Q: What does PBE give for layered hexagonal aluminium nitride (+1.5% biaxial (101̄0) strain at constant perpendicular cell length) (remark: without LO-TO splitting)?
A: The ω_max(Γ) is 651 cm⁻¹.
As measured, AlN (F-43m) has a highest zone-centre phonon of 646 cm⁻¹ (film, infrared spectroscopic ellipsometry).

Task: estimate the SevenNet-0+D3(BJ) (machine-learned potential) result for ZnBe₃O₃Se in Pm (uniaxially strained by +0.75% along [100]).
Answer: average volume per atom 11.1 Å³ per atom

Q: What does AM05 give for HgPb₂H₆ in I4/mmm (remark: doubtful: it includes the strain energy of another functional's geometry)?
A: The enthalpy of formation is 0.48 eV/atom.

Task: estimate the SevenNet-0 (machine-learned potential) result for CuAl₃ in Pm3̄m.
Answer: average volume per atom 15.0 Å³ per atom

Q: What does LDA give for Ga₆Se₅S in Cm?
A: The orientationally averaged effective hole mass (harmonic average) is 0.242 m0.

Q: What does r2SCAN give for In₂Cd in Fm3̄m?
A: The average DOS within approximately ±0.2 eV of the Fermi level is 0.369 states/eV per atom.

Q: What does PBEsol give for cubic lanthanum cobalt oxide in Pm3̄m (under 6 GPa pressure)?
A: The average volume per atom is 10.5 Å³ per atom.
In the lab, LaCoO3 (Pm-3m) at ambient pressure shows a volume of 11.15 Å³/atom (diffraction).

Task: estimate the PBEsol result for SnH₄ (tin tetrahydride) in Cmcm.
Answer: a-axis lattice constant 4.197 Å, lattice parameter b 10.91 Å, unit-cell parameter c 4.483 Å, crystallographic density D_x 3.971 g/cm^3 and average nearest-neighbor distance 1.111 Å

Task: estimate the LDA result for CdMg₂O₃ in C2/m.
Answer: conduction-band effective mass 0.27 m0

Task: estimate the PBEsol result for Ba3In2O6 in I4/mmm (-2.4% biaxial strain in the (100) plane, other dimensions held).
Answer: average nearest-neighbor distance 2.219 Å and distance from Ba to its farthest first-shell neighbor 2.728 Å

Q: What does PBEsol give for cubic GeTe in Fm-3m?
A: The average volume per atom is 25.7 Å³ per atom.
In the lab, it shows a volume of 27.27 Å³/atom (diffraction).

Task: estimate the PBEsol result for Al₂W in P6₃/mmc.
Answer: average volume per atom 17.6 Å³ per atom

Task: estimate the PET-MAD-S 1.6+D3(BJ) (machine-learned potential) result for In₂Sc₃YN₆ in Pmm2.
Answer: softest optical mode frequency at q = 0 (negative if unstable) 93.32 cm⁻¹

Q: What does PBE give for PbZnSe2 in R-3m (remark: doubtful)?
A: The average DOS within approximately ±0.2 eV of the Fermi level is 0.048 states/eV per atom.

Task: estimate the PBEsol result for a sheet of PdTaNbS6 (+1% biaxial strain in its plane).
Answer: average nearest-neighbor distance 2.398 Å, thickness between the outermost atoms 3.621 Å, shortest Pd–neighbor distance in the first coordination shell 2.329 Å and distance from Pd to its farthest first-shell neighbor 2.343 Å

Q: What does PBE+D3(BJ) give for PbF₂ (lead difluoride) in P4₂/mnm (under 2.5 GPa pressure)?
A: The calculated E_g is 3.53 eV.
As measured, PbF2 (CaF2 type, Fm-3m) at ambient pressure has a band gap of 5.0 eV (approximate).

Q: What does PBEsol give for FePt2Au in P4/mmm (remark: not the ground state; without LO-TO splitting)?
A: The ω_max(Γ) is 187 cm⁻¹.

Q: What does PBEsol+D3(BJ) give for B6O in R-3m?
A: The average volume per atom is 7.2 Å³ per atom.
When B6O (R-3m) is measured, the volume is 7.37 Å³/atom (diffraction).

Q: What does PBEsol give for LiTaO3 in R-3c (+4.5% biaxial strain in the (0001) plane) (remark: doubtful: two programs disagree under PBEsol)?
A: The strain-induced change in total energy is 32.21 meV atom⁻¹.

Task: estimate the SevenNet-0 (machine-learned potential) result for CuInS₂ (copper indium disulfide) in P6₃/mmc.
Answer: C44 3.78 GPa and polycrystalline Poisson's ratio ν (Hill average) 0.389

Task: estimate the optB86b-vdW result for GeTe₂ (germanium ditelluride) in P4₂/nmc (remark: doubtful: it includes the strain energy of another functional's geometry).
Answer: enthalpy of formation 0.05 eV/atom

Task: estimate the PBEsol result for NiPdSi₂ in Pmn2₁ (uniaxially strained by -1.2% along [010]).
Answer: average DOS within approximately ±0.2 eV of the Fermi level 0.246 states/eV per atom, strain-induced change in total energy 1.204 meV atom⁻¹ and applied uniaxial stress (σ > 0 for tension) -2.424 GPa

Task: estimate the MACE-MPA-0 (machine-learned potential) result for C₁₃Si₃ in P3m1.
Answer: average volume per atom 7.4 Å³ per atom

Q: What does rev-vdW-DF2 give for ScBN₂ in Cm?
A: The mean first-shell distance at the Sc site is 2.163 Å.

Task: estimate the MACE-MPA-0 (machine-learned potential) result for Al₂GaBSb₄ in Pmm2 (remark: without LO-TO splitting).
Answer: ω_max(Γ) 388 cm⁻¹

Task: estimate the PBE result for PtZnF₆ in R3̄ (cell parameters taken from NiPtF₆).
Answer: K_0 42 GPa

Task: estimate the RPBE result for MoW₂O₉ in P4/mmm.
Answer: average DOS within approximately ±0.4 eV of the Fermi level 0.121 states/eV per atom

Q: What does LDA give for ZrO2 in Pca21 (-0.5% biaxial strain in the (001) plane) (remark: doubtful)?
A: The conduction-band effective mass is 1.23 m0.

Task: estimate the PBE result for Sn₅S₄Se in Immm (under biaxial strain of -1% in the (001) plane).
Answer: distance from Se to its farthest first-shell neighbor 3.004 Å and lattice strain perpendicular to the (001) planes 0.726 %

Q: What does SevenNet-0 (machine-learned potential) give for ZrVCN in R3m (remark: without LO-TO splitting)?
A: The ω_max(Γ) is 557 cm⁻¹.

Task: estimate the PBEsol result for SnGeN₂ in Ima2.
Answer: conduction-band effective mass 0.26 m0

Q: What does rev-vdW-DF2 give for Ti₄SeTe₇ in P3m1?
A: The average volume per atom is 26.6 Å³ per atom.